Within HSE06+D3(BJ), C17H22O5S [P1] (at 3 GPa) is found to have a theoretical lowest direct band-gap energy E_dir of 4.562 eV.
chalcostibite CuSbS2 [Pnma] (-2.4% uniaxial strain along [010]) was studied in M06-2X, where its theoretical lowest direct band-gap energy E_dir equals 4.419 eV. In experiments on unstrained CuSbS2 (Pnma), the smallest direct gap is 1.6 eV (300 K, optical absorption).
POF [P21, no. 4] (+1.2% axial strain in the [001] direction) was studied in rVV10, where its theoretical lowest direct band-gap energy E_dir equals 4.053 eV.
β-BeO was studied in PBE0@PBE, where its theoretical lowest direct band-gap energy E_dir equals 9.821 eV. In the lab, BeO (wurtzite, P63mc) shows a band gap of 10.6 eV.